In experiments on unstrained PdPtF6 (R-3), a = 5.038, c = 14.316 Å (diffraction). We ran DFT-r2SCAN on rhombohedral PdPtF₆ (space group No. 148) (+0.5% [0001] uniaxial strain) and found that its unit-cell edge length a is 5.021 Å, its c is 14.56 Å, its crystal density is 6.514 g/cc, its mean NN distance is 1.988 Å, its shortest F nearest-neighbour distance is 1.971 Å and its longest center-to-vertex distance in the F coordination polyhedron is 2.108 Å.
We ran HSE06+D3 on triclinic GaCl₂I (space group No. 2) (at a pressure of 2 GPa) and found that its calculated E_g (direct) is 4.326 eV.
When trigonal LaAu₂ZnSi₂ (space group No. 164) is calculated with SevenNet-0 (machine-learned potential) (remark: without LO-TO splitting), the highest optical phonon frequency at Γ is 264 cm⁻¹.
We ran DFT-r2SCAN on orthorhombic Nb₃CuAu₂Zn₆ (space group No. 65) (-1.2% [010] uniaxial strain) and found that its longest center-to-vertex distance in the Cu coordination polyhedron is 2.772 Å and its avg. transverse strain ε_T is 0.511 %.
When triclinic ZnPSeS₂ (space group No. 2) is calculated with r²SCAN+D3(BJ), the CBM effective mass is 0.28 m_e.
When hexagonal NaGeSb (space group No. 186) (+1% equibiaxial strain in (0001)) is calculated with GW (G0W0@HSE06), the calculated E_g (direct) is 0.880 eV.
We ran rVV10 on InScB2N4 (space group I-42m) and found that its calculated band gap is 2.18 eV.
When orthorhombic BiCuHfS₄ (space group No. 74) is calculated with DFT-r2SCAN, the calculated band gap is 0.63 eV.
We ran r²SCAN+SOC on NbPd2 (space group Immm) and found that its cell volume per atom is 15.6 Å³/atom.
We ran DFT-HSE06 on SnZn4Se5 (space group Imm2) and found that its calculated band gap is 1.50 eV.
We ran OFR2 on SrAu2SiSSe3 (space group P1) and found that its hole effective mass (harmonic mean over directions) is 0.510 m_e.
In experiments on Ba2CdTeO6 (I4/m), the band gap is 3.3 eV (powder, diffuse reflectance). When Ba2CdTeO6 (space group Fm-3m) is calculated with r²SCAN0, the calculated band gap is 4.10 eV.
We ran DFT (LDA) on ilmenite-type cadmium metastannate and found that its softest optical mode frequency at q = 0 (negative if unstable) is 114.2 cm⁻¹.
We ran r²SCAN+D4 on cubic Zn₃CdS₄ (space group No. 215) and found that its relative permittivity ε_r (electronic contribution, averaged over directions) is 5.467, its direction-averaged n(0) is 2.338 and its signed birefringence (n_ε − n_ω) is 0.000.
When tetragonal LiCa₂AsO (space group No. 123) is calculated with DFT (LDA), the cell volume per atom is 16.9 Å³/atom.
We ran DFT-r2SCAN on trigonal Li₂Nb₂Se₃S (space group No. 156) (-1.5% [112̄0] uniaxial strain) and found that its softest optical mode frequency at q = 0 (negative if unstable) is 47.68 cm⁻¹.
When tetragonal HfZrRu₂Sb₂ (space group No. 115) (+1.2% [110] uniaxial strain) is calculated with DFT-r2SCAN (remark: without LO-TO splitting), the highest optical phonon frequency at Γ is 203 cm⁻¹.
We ran DFT-HSE06 on trigonal MgCd₅S₂Te₄ (space group No. 156) and found that its softest optical mode frequency at q = 0 (negative if unstable) is 20.88 cm⁻¹.
When tetragonal NiAlGe (space group No. 129) is calculated with SG4, the cell volume per atom is 14.1 Å³/atom.
We ran rVV10 on trigonal HgB₂C₈As₈ (space group No. 164) and found that its ΔH_f is 1.22 eV/atom.
We ran DFT (LDA) on cubic VCr (space group No. 221) and found that its C44 is 36.65 GPa and its Poisson's ratio (Voigt–Reuss–Hill average) is 0.383.
When rhombohedral AlPt₂Zn₂Ga₂ (space group No. 166) is calculated with PET-MAD-S 1.6 (machine-learned potential), the softest optical mode frequency at q = 0 (negative if unstable) is 22.25 cm⁻¹.
When tetragonal YNbGe (space group No. 129) is calculated with LAK, the density of states within about 0.2 eV of the Fermi energy is 0.983 states/eV per atom.
When monoclinic Ta₄NiIr₇ (space group No. 12) (-2% equibiaxial strain in (001)) is calculated with DFT-PBEsol, the density of states within about 0.4 eV of the Fermi energy is 0.564 states/eV per atom, the E(ε) − E(0) is 19.99 meV atom⁻¹ and the average in-plane normal stress (+ tensile, − compressive) is -11.42 GPa.
When Mg2Sn2Se3Te (space group Cm) (-1% biaxial strain in the (100) plane) is calculated with DFT (LDA), the cell volume per atom is 24.2 Å³/atom.
When MoAu5 (space group P2/m) is calculated with DFT-r2SCAN, the calculated band gap is 0.00 eV.
When TiIrGeSi (space group Cmmm) is calculated with DFT (LDA), the density of states within about 0.2 eV of the Fermi energy is 0.704 states/eV per atom.
We ran MACE-MPA-0+D3(BJ) (machine-learned potential) on monoclinic Al₂S₃ (aluminium sulfide) (space group No. 12) (-1% equibiaxial strain in (001)) and found that its softest optical mode frequency at q = 0 (negative if unstable) is 64.69 cm⁻¹.
When monoclinic ScAgIn (space group No. 6) is calculated with HISS, the calculated band gap is 0.00 eV.
We ran DFT-HSE06 on orthorhombic SiS₂ (silicon disulfide) (space group No. 58) and found that its calculated band gap is 1.62 eV.
When orthorhombic BaPtAu₄ (space group No. 65) (at a pressure of 1 GPa) is calculated with DFT-r2SCAN, the longest center-to-vertex distance in the Au coordination polyhedron is 3.400 Å and the volume change is -0.975 %.
In experiments on unstrained LiInSe2 (Pna21), the band gap is 2.83 eV (298 K). When LiInSe2 (space group P-4m2) (on the lattice of LiGaSe2) is calculated with LMBJ, the calculated E_g (direct) is 2.606 eV.